Calculated properties

Sr2HfRuO6 (space group P4/mmm, tetragonal), (100)-plane biaxial strain: -1.6%
functional: PBE
atomic volume: 13.0 Å^3/atom

NiSi2 (space group Fm-3m), at 16 GPa
functional: PBE
atomic volume: 12.3 Å^3/atom
measured: NiSi2 (Fm-3m) at ambient pressure: volume 13.17 Å³/atom (diffraction)

CuBiF4 (space group Cmmm), at 8 GPa
functional: PBE
atomic volume: 14.7 Å^3/atom

ordered Sc0.5In0.5N (space group P3m1, trigonal), (0001)-plane biaxial strain: -2%
functional: revPBE+D3(BJ)-ATM
atomic volume: 14.6 Å^3/atom

ScBiO3 (space group Cc, monoclinic), (100)-plane biaxial strain: -1.2%
functional: PBEsol
atomic volume: 13.3 Å^3/atom
measured: unstrained ScBiO3 (C2): volume 13.73 Å³/atom (diffraction)

NbN (space group I41md, tetragonal)
functional: PET-MAD-S 1.6+D3(BJ) (machine-learned potential)
atomic volume: 10.8 Å^3/atom
measured: NbN (Fm-3m): volume 10.52 Å³/atom (diffraction)

TiSiO4 (space group F-43m, cubic)
functional: PBEsol
atomic volume: 20.6 Å^3/atom

PdAu (space group R-3m, rhombohedral), (0001)-plane biaxial strain: +0.5%
functional: PBEsol
atomic volume: 15.8 Å^3/atom